First-principles data

With r2SCAN, we obtain for a (110)-oriented slab of AlAs (about 12 Å thick, with N for the outermost As) a valence band maximum below the vacuum level of 4.72 eV. Calculations on the monoclinic Cu$_2$S$_3$Sn (010) surface (11.4 Å film) with r²SCAN+rVV10 yield a valence band maximum below the vacuum level of 5.08 eV. In experiments on Cu2S3Sn (Cc), the ionisation energy is 5.18 eV (powder, photoemission yield spectroscopy). Calculations on the Be$_2$MgPb$_2$S$_5$ (100) surface (space group #12) (6.4 Å film) with r2SCAN yield a valence band maximum below the vacuum level of 5.57 eV. Calculations on the GeSi (11-20) surface (space group #160) (13.9 Å film, hydrogen-capped) with PBE yield a valence band maximum below the vacuum level of 4.50 eV. With optB88-vdW, we obtain for the AgInTe$_2$ (11-20) surface (space group #166) (4.2 Å film) a valence band maximum below the vacuum level of 5.45 eV. With r2SCAN, we obtain for the Bi$_2$O$_2$Se (101) surface (space group #139) (7.4 Å film) a valence band maximum below the vacuum level of 4.96 eV. When Bi2O2Se (I4/mmm) is measured, the ionisation energy is 5.1 eV (n-type, valence band level). Calculations on a sheet of tetradymite-type Sb2SeTe2 (space group R-3m) (3 layers) with r²SCAN+D4 yield a valence band maximum below the vacuum level of 4.67 eV. Calculations on the (110) surface of YSc3InN5 (space group I4mm) (4.6 Å film) with PBE yield a valence band maximum below the vacuum level of 3.24 eV. With PBE0@PBE, we obtain for the B$_2$MgO$_6$Sr$_2$ (100) surface (space group #12) (11.8 Å film) a valence band maximum below the vacuum level of 6.20 eV. Calculations on a (110)-oriented slab of AsIn (about 9 Å thick, with Sb for the outermost As) with PBE yield a valence band maximum below the vacuum level of 4.45 eV. With PBEsol, we obtain for the HfO$_4$Ti (110) surface (space group #26) (3.6 Å film) a valence band maximum below the vacuum level of 7.47 eV. With r2SCAN, we obtain for a sheet of W2MoTe2S2Se2 a valence band maximum below the vacuum level of 5.26 eV. Calculations on a sheet of SnGe3O4 with r2SCAN (remark: doubtful) yield a valence band maximum below the vacuum level of 5.65 eV. With r2SCAN, we obtain for Vac$_\text{Se}^{×}$ in a sheet of SeTeW (36-atom cell) a valence band maximum below the vacuum level of 4.93 eV. With PBE, we obtain for an isolated sheet of BiGeSbSe$_4$ (remark: doubtful) a valence band maximum below the vacuum level of 5.59 eV. With PBE, we obtain for the As$_5$Ga$_2$In$_3$ (010) surface (space group #8) (4.2 Å film) a valence band maximum below the vacuum level of 5.15 eV. With r2SCAN, we obtain for a (110)-oriented slab of CdTe (about 12 Å thick, with Se for the outermost Te) a valence band maximum below the vacuum level of 5.68 eV. With PBE, we obtain for the (110) surface of zinc-blende InSb (space group F-43m) (9.4 Å film) a valence band maximum below the vacuum level of 4.57 eV. When the (110) surface of InSb (F-43m) is measured, the ionisation energy is 4.77 eV (single crystal, (110) face, 300 K, p-type, 5e14 cm-3, photoelectric emission). With HSE06@PBE, we obtain for the (0001) surface of alpha-quartz SiO2 (space group P3121) (7.3 Å film) a valence band maximum below the vacuum level of 9.86 eV. Measurements on SiO2 (amorphous) find an ionisation energy of 9.4 eV. With LDA, we obtain for an isolated sheet of MoSeTe (space group #164) (1 layer) (remark: doubtful) a valence band maximum below the vacuum level of 5.58 eV. Calculations on the Al$_3$GaP$_2$Sb$_2$ (11-20) surface (space group #160) (4.2 Å film) with PBE yield a valence band maximum below the vacuum level of 5.43 eV. With PBEsol, we obtain for the GaN$_2$Sc (10-10) surface (space group #166) (3.6 Å film) a valence band maximum below the vacuum level of 4.48 eV. Calculations on the beta-Ga$_2$O$_3$ (100) surface (18.2 Å film) with r2SCAN yield a valence band maximum below the vacuum level of 7.39 eV. With PBE+D3(BJ), we obtain for an isolated sheet of SSe$_3$W$_2$ (space group #26) (2 layers) (remark: doubtful) a valence band maximum below the vacuum level of 5.25 eV. Calculations on the 3C-CSi (110) surface (space group #216) (18.6 Å film, hydrogen-capped) with LDA yield a valence band maximum below the vacuum level of 5.20 eV. Calculations on the ferroelectric LiNbO$_3$ (11-20) surface (space group #161) (10.3 Å film) with PBEsol yield a valence band maximum below the vacuum level of 6.99 eV. With r2SCAN, we obtain for the (100) surface of In3PAs2 (space group I-4m2) (4.3 Å film) a valence band maximum below the vacuum level of 5.33 eV. With PBE0@PBE, we obtain for an isolated sheet of HfSSe (space group #160) (2 layers) (remark: doubtful) a valence band maximum below the vacuum level of 7.34 eV. Calculations on an isolated sheet of IIn with rSCAN yield a valence band maximum below the vacuum level of 5.13 eV. Calculations on the anatase O$_2$Ti (110) surface (4.0 Å film) with PBE+U yield a valence band maximum below the vacuum level of 5.98 eV. In the lab, O2Ti (anatase, I41/amd) shows an ionisation energy of 7.3 eV (valence band maximum relative to vacuum). With SCAN, we obtain for the AlN$_4$Sc$_3$ (11-20) surface (space group #166) (6.3 Å film) a valence band maximum below the vacuum level of 3.86 eV. With PW91, we obtain for the (010) surface of SnGe2SeTe2 (space group Cm) (6.3 Å film) a valence band maximum below the vacuum level of 4.86 eV.